When BiScO3 (bismuth scandium oxide) (space group No. 99) is calculated with PBEsol, the a-axis lattice constant is 3.802 Å, the c-axis lattice parameter is 4.905 Å, the crystal density is 7.071 g cm⁻³, the mean NN distance is 2.053 Å and the shortest distance between bismuth and a neighbouring atom is 2.317 Å.
When GeSe (Pnma) is measured, the formation enthalpy is -50.3 kJ/mol, or -0.261 eV/atom (298.15 K, fluorine combustion calorimetry). We ran r2SCAN on cubic GeSe and found that its heat of formation is -0.14 eV atom⁻¹.
When SnSiSe4 (space group No. 65) is calculated with PBE, the V/N is 25.2 Å^3/atom.
When Sr2TiZrO6 (strontium titanium zirconium oxide) (space group No. 87) is calculated with SevenNet-0+D3(BJ) (machine-learned potential), the heat of formation is -3.31 eV atom⁻¹.
We ran PBE on InGaAl2N4 (space group P-4m2) (remark: without LO-TO splitting) and found that its highest Γ-point phonon frequency is 739 cm-1.
When Si5Ge2Sn3 (space group No. 160) (-4.5% biaxial strain in the (0001) plane, other dimensions held) is calculated with PBEsol, the mean NN distance is 2.399 Å, the minimum distance from Si to its nearest neighbors is 2.312 Å and the longest Si–neighbour distance in the first coordination sphere is 2.487 Å.
We ran PBEsol on InHF2 (space group No. 123) (-0.8% biaxial strain in the (001) plane) and found that its directionally averaged hole effective mass (harmonic mean) is 0.565 m0, its strain energy E_s is 1.727 meV atom⁻¹ and its mean in-plane normal stress in the tension-positive convention is -2.064 GPa.
Experiment gives SiO2 (P41212) a volume of 14.11 Å³/atom (10 K, diffraction). When α-cristobalite SiO2 (space group No. 92) is calculated with PBE (remark: doubtful: the reference from which the result counts may be unsound), the V/N is 14.2 Å^3/atom.
When V3B4 (vanadium boride) (space group No. 71) (+2% biaxial strain in the (010) plane, other dimensions held) is calculated with PBEsol, the N(E) within ~0.2 eV of E_F is 0.420 states/eV per atom, the strain energy E_s is 15.15 meV atom⁻¹ and the mean in-plane normal stress in the tension-positive convention is 14.05 GPa.
When Cu2Mn2AsSb (space group No. 99) is calculated with PW91 (remark: not the ground state), the net spin moment is 1.25 μ_B/atom.
When a sheet of In2SeS (-2% biaxial strain in its plane) is calculated with PBE (remark: doubtful), the CBM depth below vacuum is 4.49 eV.
When a 2D slab of NbS2 (niobium sulfide) is calculated with GFN1-xTB (tight binding), the N(E) within ~0.2 eV of E_F is 1.477 states/eV per atom.
When B4N3P (space group P-6m2) is calculated with LDA, the heat of formation is -0.53 eV atom⁻¹.
When intermetallic HfTaW4 (space group No. 216) is calculated with SevenNet-l3i5 (machine-learned potential), the Voigt–Reuss–Hill shear modulus is 66.21 GPa, the polycrystalline Young's modulus (Hill) is 182.0 GPa, the elastic stiffness coefficient c11 is 314.1 GPa, the elastic stiffness coefficient c12 is 206.0 GPa, the elastic stiffness coefficient c44 is 75.79 GPa and the Poisson's ratio (Voigt–Reuss–Hill average) is 0.375.
In the lab, unstrained SrTiO3 (Pm-3m) shows a volume of 11.91 Å³/atom (diffraction). When cubic SrTiO3 (+1.5% biaxial strain in the (111) plane) is calculated with rigid-ion Morse (force field), the V/N is 12.3 Å^3/atom.
When WSeS (space group Cm) (-1% biaxial strain in the (001) plane) is calculated with PBE+D3(BJ), the V/N is 18.4 Å^3/atom.
When In3Al3As2Sb4 (space group Cm) (+0.75% uniaxial strain along [001]) is calculated with SevenNet-0 (machine-learned potential), the strain energy E_s is 0.240 meV atom⁻¹ and the stress along the uniaxial loading direction (positive for tension) is 0.335 GPa.
As measured, PtSi (Pnma) has a = 5.595, b = 3.603, c = 5.932 Å (diffraction, on the paper's own axes). As measured, unstrained PtSi (MnP type, Pnma) has a density of 12.4 g/cm³. We ran PBE on orthorhombic PtSi (-1.6% uniaxial strain along [001]) and found that its a-axis lattice constant is 5.668 Å, its unit-cell parameter b is 3.661 Å, its c-axis lattice parameter is 5.897 Å, its crystal density is 12.11 g cm⁻³, its mean NN distance is 2.436 Å and its minimum distance from Si to its nearest neighbors is 2.436 Å.
When PtCoCu2 (space group R3m) is calculated with PBEsol, the N(E) within ~0.2 eV of E_F is 0.782 states/eV per atom, the average v_F is 3.888 10⁵ m/s, the degree of spin polarisation around E_F is -58.11 % and the maximum local spin moment is 1.805 μ_B.
We ran PET-OMat-S (machine-learned potential) on intermetallic WMoCo6 (space group No. 187) (remark: without LO-TO splitting) and found that its highest Γ-point phonon frequency is 292 cm-1.
When Tb2Fe12P7 (terbium iron phosphide) (space group No. 174) is calculated with PBE, the V/N is 12.1 Å^3/atom.
When A15 Ta3Si (space group Pm-3n) (+1.5% uniaxial strain along [110]) is calculated with PET-OMat-S (machine-learned potential), the strain energy E_s is 2.379 meV atom⁻¹ and the stress along the uniaxial loading direction (positive for tension) is 3.028 GPa.
We ran SCAN on S2MoO9 (space group No. 164) and found that its theoretical band gap is 0.00 eV.
When LiBr (Fm-3m) is measured, the band gap is 7.6 eV (rock salt, mostly low-temperature values). When B1 LiBr is calculated with GW (G0W0@PBE), the theoretical minimum direct band gap is 7.131 eV.